Within MACE-MPA-0 (machine-learned potential), Sc₈TeO₃ (I4mm) is found to have a softest optical mode frequency at q = 0 (negative if unstable) of 50.36 cm-1.
Ni₄PdPt₃ (Pmm2) was studied in EAM (force field), where its K_0 equals 207 GPa.
InAsSSe₂ (P3m1) was studied in HSE06 hybrid DFT, where its theoretical direct band gap equals 1.098 eV.
Within rev-vdW-DF2, carbon monoxide (F4̄3m) is found to have a heat of formation of 2.13 eV per atom.
Within optB88-vdW, AlCuHf₄ (P4/mmm) (remark: doubtful: it includes the strain energy of another functional's geometry) is found to have a heat of formation of -0.19 eV per atom.
Within DFT-LDA, PdMnSeS₃ (Cm) is found to have a magnetic moment per atom of 0.45 Bohr magnetons per atom.
EuFCl (P4/nmm) (+2% [001] uniaxial strain, lateral dimensions fixed) was studied in r2SCAN meta-GGA, where its m_e* equals 0.70 mₑ.
Within EAM (force field), Co₇Mo₆ (R3̄m) (under 1.5 GPa) is found to have an atomic volume of 13.5 A^3/atom. Experiment gives Co7Mo6 (R-3m) at ambient pressure a volume of 12.90 Å³/atom (diffraction).
MnFePt2Ni4 (P-4m2) was studied in PBEsol+DMFT, where its maximum long-time d-shell magnetic moment in the paramagnetic phase equals 3.635 Bohr magnetons and its max. instantaneous d moment equals 3.787 Bohr magnetons.
Within HSE06 hybrid DFT, Zn₂Cr₄CAs (P3̄m1) (remark: doubtful: the cell isn't fully relaxed) is found to have a magnetic moment per atom of 1.79 Bohr magnetons per atom.
Within TASK, LiGaO2 (R-3m) is found to have a m_e* of 0.41 mₑ.
Within r2SCAN meta-GGA, GaAlLi₂K₄P₄ (I222) (under biaxial strain of +1.5% in the (001) plane) is found to have an atomic volume of 23.5 A^3/atom.
Within DFT-LDA, Ga₃Se₃S (R3̄m) (remark: doubtful: it includes the strain energy of another functional's geometry) is found to have a heat of formation of -0.48 eV per atom.
ScRb₂SbS₄ (P2/m) was studied in HSE06 hybrid DFT (remark: doubtful), where its hole effective mass m_h* harmonically averaged over directions equals 0.416 mₑ.
Ga₂Fe (Fddd) was studied in HSE06 hybrid DFT, where its theoretical bandgap energy equals 0.67 eV.
Within rVV10, C4H6Cl10Si4 (P-1) is found to have a theoretical bandgap energy of 4.79 eV.